With r2SCAN+rVV10, we obtain for interstitial Ag in Sr3B2S6 [C2/c] a binding energy of one added Ag atom of -1.99 eV, a volume that one added Ag atom takes up of 7.2 Å³ and a change of the cell's net moment with one Ag atom added of 1 μB.
With hybrid DFT (HSE06), we obtain for Ba3Sc2O6 [I4/mmm] a calculated least direct gap of 3.42 eV and a calculated band gap with spin-orbit coupling of 3.42 eV.
Calculations on MoSi [P4/nmm] with DFT-PBEsol yield a bulk modulus of 236 GPa.
With the study of a molecule's splitting in DFT (r2SCAN, on a path from the gas that only a learned potential relaxed), we obtain for the NbAs (103) surface [I41md] (remark: on the Nb side of (103)) a barrier to splitting gaseous H2 in r2SCAN of 0 eV.
With DFT (r2SCAN), we obtain for Tl4V2O7 [P-3m1] a volume of 18.3 Å³ per atom. Experimentally, it has a volume of 18.17 Å³/atom (293 K, diffraction).
With r2SCAN+U, we obtain for a (102)-oriented surface of kusachiite (Bi2CuO4) a surface energy of 0.63 J/m².
Calculations on the Bi2Sn5S8 (0001) surface [P-3m1] with r2SCAN+rVV10 yield an ionization potential of 5.28 eV.
Calculations on HfNbC2 [R-3m] with r2SCAN+rVV10 yield an energy of formation of -0.92 eV per atom.